1. gray Se: DFT (LDA) (remark: doubtful: it relaxed to a cell whose proportions differ from the given one's by over 8%) shear modulus (VRH average) 25.46 GPa, Young's modulus E in the Hill approximation 62.72 GPa, second-order elastic constant C11 52.52 GPa, second-order elastic constant C12 14.71 GPa, second-order elastic constant C13 37.03 GPa; vs experimental value: shear modulus = 6.46 GPa (gray), Young's modulus = 23.4 GPa (hexagonal, isotropic average from single-crystal elastic constants, ultrasonics), C11 = 18.7 GPa (hexagonal, single crystal, 300 K), C12 = 7.1 GPa (hexagonal, single crystal, 300 K), C13 = 26.2 GPa (hexagonal, single crystal, 300 K)
2. SiO2 (space group I41/amd): SCAN electron effective mass 0.42 m₀; vs experimental value: SiO2 (amorphous): electron mass = 0.5 m_e (film, tunnelling effective mass, thermally grown thin oxide, Fowler-Nordheim tunnelling)
3. h-BN, -0.8% uniaxial strain parallel to [1-100]: rev-vdW-DF2 (remark: without LO-TO splitting) top zone-centre optical mode 1369 cm⁻¹; vs experimental value: unstrained BN (hexagonal, AA' stacking, P63/mmc): highest zone-centre phonon = 1366 cm⁻¹ (Raman spectroscopy)
4. beta-V₂O₅: DFT-PBE computed direct band gap 1.752 eV; vs experimental value: V2O5 (Pmmn): smallest direct gap = 2.3 eV (powder, diffuse reflectance)
5. W₄TiN₅ (space group I4/m), at 3 gigapascals: DFT-r2SCAN V/N 10.2 A^3/atom
6. SnSiO₄ (space group P-42₁m): DFT-PBE ρ_calc 5.730 g cm⁻³, mean nearest-neighbour (NN) spacing 1.846 angstrom, lattice parameter a 4.525 angstrom, c lattice constant 5.966 angstrom, mean Sn-site bond distance (CN = 6) 2.059 angstrom
7. PbFe₂ZrO₆ (space group R3): DFT (LDA) total magnetic moment per atom 0.00 μB/atom
8. TiNbCP (space group R3m): DFT-PBEsol V/N 12.9 A^3/atom
9. Rb₄CuSbBr₃ (space group P-6m2): DFT-PBE V/N 47.5 A^3/atom
10. fcc Ca (space group Fm-3m): DFT-PBEsol V/N 39.5 A^3/atom; vs experimental value: volume = 43.63 Å³/atom (299 K, diffraction)
11. AlGa₂N₃ (space group Imm2), +0.5% (001) biaxial strain: PET-OMat-S (machine-learned potential) frequency of the lowest Γ-point optical mode (negative values denote imaginary frequencies) 174.4 cm⁻¹
12. SnPtSe₄, free-standing 2D crystal, uniaxially strained in-plane by -1.2%, normal to a shortest lattice vector: DFT (LDA) ionization potential 5.59 eV
13. Ba₃MnSb₂O₉ (space group C2/c): PBE+U computed Eg sampled on the k-grid (possibly larger than the full-zone gap, set to 0 when less than 0.1 eV) 1.74 eV
14. β-quartz GeO₂ (space group P6₂22): DFT-PBEsol ρ_calc 3.526 g cm⁻³, mean nearest-neighbour (NN) spacing 1.736 angstrom, lattice parameter a 5.381 angstrom, c lattice constant 5.897 angstrom, mean Ge-site bond distance (CN = 4) 1.736 angstrom; vs experimental value: GeO2 (amorphous, vitreous): density = 3.637 g/cm³ (298 K)
15. Ag6STeI2 (space group C2), -2.25% uniaxial strain along [001]: PBE0@PBE computed direct band gap 2.066 eV
16. Ba2ZrSnO6 (space group P4/mmm): DFT-PBEsol (remark: doubtful) directionally averaged hole effective mass (harmonic mean) 1.324 m₀
17. WPtSe2Te2 (space group P2/m): PW91 DOS within ~0.2 eV of EF 0.600 states/eV per atom
18. TiHfCN (space group R3m): DFT-PBEsol E_form -1.48 eV atom⁻¹
19. Cd₂SeTe (space group P3m1), +0.75% (0001) biaxial strain: bond-order (force field) elastic strain energy 0.955 meV atom⁻¹, average in-plane stress (tensile positive) 0.642 GPa
20. AgAl (space group P-6m2), +2% (0001) biaxial strain: SevenNet-0 (machine-learned potential) elastic strain energy 3.822 meV atom⁻¹, average in-plane stress (tensile positive) 1.769 GPa
21. Ti₄IrAu₃ (space group P4/mmm): SCAN (remark: doubtful: it includes the strain energy of another functional's geometry) E_form -0.66 eV atom⁻¹
22. PdNiGe₂ (space group Pmn2₁): DFT-PBE DOS within ~0.2 eV of EF 0.308 states/eV per atom
23. Si₂CSn (space group Pmm2): DFT-PBEsol V/N 17.2 A^3/atom
24. In₂GaAlSe₆ (space group P-6m2): DFT-PBEsol V/N 24.3 A^3/atom
25. Mg₃Zn₂O₅ (space group I4/mmm): DFT-PBE V/N 9.9 A^3/atom
26. Ga₅AlN₆ (space group P3m1), +2.4% (0001) biaxial strain: GFN1-xTB (tight binding) V/N 13.3 A^3/atom
27. Sn₅S₇Se₃ (space group P3m1): BLYP (remark: doubtful: it includes the strain energy of another functional's geometry) E_form -0.20 eV atom⁻¹
28. Sr₂BiNbO₆ (space group Pmm2): DFT-PBEsol lattice parameter a 3.977 angstrom, b lattice parameter 7.819 angstrom, c lattice constant 5.353 angstrom, ρ_calc 5.717 g cm⁻³, mean nearest-neighbour (NN) spacing 2.084 angstrom, shortest bond length from Sr to its first coordination sphere 2.372 angstrom
29. Li₆CoAs₂ (space group P-62m): PET-OMat-S (machine-learned potential) (remark: without LO-TO splitting) top zone-centre optical mode 425 cm⁻¹
30. Pt₂CuAl (space group P4/mmm), +3.6% uniaxial strain parallel to [001]: DFT (LDA) (remark: doubtful) average electron speed at the Fermi level 5.496 10⁵ m/s
31. ZnGePAs (space group P3m1), keeping the ZnPbPAs lattice: HSEsol computed VBM–CBM gap 0.00 eV
32. ZrTiO₄ (space group Cm), +3% biaxial (001) strain at constant perpendicular cell length: DFT (LDA) directionally averaged hole effective mass (harmonic mean) 1.540 m₀